First-principles data

ordered Si$_{0.5}$Ge$_{0.5}$O$_{2}$ (#1), ordered, space group P1, 50% unlike pairs by SevenNet-l3i5+D3(BJ) (machine-learned potential) → formation energy -2.21 eV per atom
full-Heusler Co$_{2}$FeAl by SevenNet-l3i5 (machine-learned potential) → formation energy -0.41 eV per atom; vs experiment: Co2FeAl (alloy, Pm-3m): formation enthalpy -90 kJ/mol, or -0.2332 eV/atom (298 K, high-temperature direct synthesis calorimetry)